Formula & Symmetry & Case & Theory & Remark & Result & expt. \\
\hline
Cd$_{2}$Zn$_{4}$SSe$_{5}$ & Cm, no. 8 & Al-on-Zn substitution (site 4 of 4), 1 out of 12 & PET-MAD-S 1.6 (machine-learned potential) & - & substitutional energy -0.1 eV & - \\
Pt2Si3 & P63/mmc & (10-10) surface, 13.5 Å film & SevenNet-l3i5 (machine-learned potential) & - & surface energy γ 1.4 J/m2 & - \\
YTlGeBr$_{6}$ & P312, no. 149 & - & mBEEF & - & CBM effective mass 1.91 m0 & - \\
(110)-oriented CdAs$_{2}$ surface & Pna2$_{1}$, no. 33 & 9.9 Å thin film & PBEsol+D3(BJ) & doubtful: it includes the strain energy of another functional's geometry & surface energy γ 0.6 J/m2 & - \\
Y3Pd2Mg & P4/mmm & - & DFT-HSE06 & - & bulk modulus 61 GPa & - \\
HfIrGe & P63mc & - & PET-OMat-S (machine-learned potential) & - & bulk modulus 156 GPa & - \\
TiIr$_{2}$In & I4/mmm, no. 139 & - & DFT-r2SCAN & - & density of states within about 0.4 eV of the Fermi energy 0.285 states/eV per atom & - \\
(110)-oriented ZnCN$_{2}$ surface & I$\bar{4}$2d, no. 122 & 15.5 Å thin film & DFT-HSE06 & - & computed minimum direct band gap 4.772 eV & - \\
Y$_{6}$P$_{5}$As & C2/m, no. 12 & neutral P-site vacancy (site 1 of 3), 36-site supercell, all Δμ = 0 relative to the elemental phases & DFT-PBEsol & - & formation energy 3.2 eV & - \\
VMn$_{2}$Ga & Fm$\bar{3}$m, no. 225 & - & SevenNet-0 (machine-learned potential) & - & average volume per atom 12 Å³ per atom & volume = 14.15 Å³/atom (diffraction) \\
Mn$_{6}$Co$_{2}$Al$_{7}$Ge & Amm2, no. 38 & dopants on nearby sites & DFT-r2SCAN & - & density of states within about 0.4 eV of the Fermi energy 0.474 states/eV per atom; spin polarisation near the Fermi level -20.42 %; M$_{tot}$ per cell 31.96 μB; maximum local spin moment 2.958 μB; defect pairing energy (negative when pairing is favourable) 0.264 eV & - \\
Hf2Zr2SnS10 & C2/m & sheet, 1 layer & rVV10 & - & cleavage energy 0.4 J/m2 & - \\